Calculated properties

| crystal | symmetry | case | experiment | theory | remark | ionization potential [eV] |
|---|---|---|---|---|---|---|
| ZnTe | F-43m | (1 1 0) facet, 6.4 Å thick film | ionisation energy 5.76 eV ((110) face) | PW91 | - | 5.22 |
| CsKS | F-43m | (1 1 0) facet, 10.9 Å thick film | - | r2SCAN meta-GGA | - | 3.24 |
| HfZrO4 | Pmmn | (0 1 0) facet, 5.4 Å thick film | - | HSE06@PBE | - | 6.07 |
| InSe | R3m | two-dimensional crystal, layer count 3 | - | rSCAN | - | 5.79 |
| MoSSe | P3m1 | sheet, 1 layer | - | r2SCAN+D3(BJ) | doubtful | 5.47 |
| zinc-blende ZnS | - | (1 1 0) facet, 3.8 Å thick film | ionisation energy 7.5 eV ((110) face, photoemission) | GGA-PBEsol | - | 6.07 |
| scotlandite (PbSO3) | - | (0 1 0) facet, 10.6 Å thick film | - | GGA-PBE | - | 6.14 |
| LiAlS2 | P3m1 | (11-20) surface, 11.3 Å film | - | HSE06@PBE | - | 6.78 |
| CaSnO3 | Pnma | (0 0 1) facet, 5.6 Å thick film | CaSnO3 (Pnma): ionisation energy 8.305 eV (film, 12 nm, in situ UPS) | GGA-PBE | - | 5.33 |
| GeSi2 | P3m1 | (11-20) facet, d_slab = 5.9 Å, hydrogen termination | - | DFT-LDA | - | 4.62 |
| rutile SnO2 | - | (1 0 0) facet, 7.2 Å thick film | SnO2 (P42/mnm): ionisation energy 8.6 eV | GGA-PBE | - | 7.98 |
| Ga2TeSe | R3m | two-dimensional crystal, layer count 3 | - | r2SCAN+D3(BJ) | doubtful | 5.69 |
| B3 AlP | - | (1 1 0) facet, 7.8 Å thick film | - | WC | - | 5.76 |
| NbN | I41md | (110) surface, 6.2 Å film | - | GGA-PBE | - | 2.93 |
| BiSbSe3 | Pnma | (100) surface, 11.6 Å film | - | PBEsol+D3(BJ) | - | 5.21 |
| LaYGeI2 | R3m | two-dimensional crystal, 1L | - | DFT-LDA | doubtful | 4.82 |
| K2NiF4-type Sr2TiO4 | - | (0 0 1) facet, 6.3 Å thick film | - | WC | - | 3.50 |
| alpha-LiFeO2-type LiInO2 | - | (1 1 0) facet, 7.7 Å thick film | - | TPSS | - | 5.15 |
| rock-salt NaCl | Fm-3m | (1 1 0) facet, 9.9 Å thick film | NaCl (Fm-3m): ionisation energy 8.54 eV (photoelectric threshold) | WC | - | 6.20 |
| Mg3H2Cl4 | I4/mmm | (100) surface, 10.9 Å film | - | PBE+D3 | - | 7.57 |
| CdHgSTe | R3m | (11-20) facet, 8.7 Å thick film | - | GGA-PBE | - | 5.34 |
| CsInO2 | P63/mmc | (11-20) facet, 6.8 Å thick film | - | GGA-PBEsol | - | 4.20 |
| Sr2HfSiO6 | Fm-3m | (1 1 0) facet, 10.9 Å thick film | - | r2SCAN+D3(BJ) | - | 5.30 |
| CaMgF4 | Cmmm | (0 1 0) facet, 10.7 Å thick film | - | LAK | - | 8.52 |
| Sb2SeTe2 | R3m | two-dimensional crystal, layer count 3 | - | HSE06 hybrid DFT | doubtful | 4.27 |
| In5GaP6 | P31m | (10-10) facet, 18.7 Å thick film | - | GGA-PBE | - | 5.12 |
| ZnO | F-43m | (1 1 0) facet, 11.5 Å thick film | ZnO (P63mc): ionisation energy 8 eV (approximate) | HSE06@PBE | - | 7.48 |
| TlAlPAs | Pm | (0 1 0) facet, 6.2 Å thick film | - | HSE06+D3(BJ) | - | 5.47 |
| GaAlP2 | P3m1 | (11-20) surface, 5.8 Å film | - | GGA-PBEsol | - | 5.73 |
| CdHgZnS3 | Cm | (010) surface, 8.1 Å film | - | HSE06@PBE | - | 6.61 |
| In4TeSeS2 | Cm | two-dimensional crystal, layer count 3 | - | PBE+D3(BJ) | doubtful | 5.18 |
| geikielite (MgTiO3) | R-3 | (0001) surface, 13.9 Å film | - | r2SCAN+rVV10 | - | 6.01 |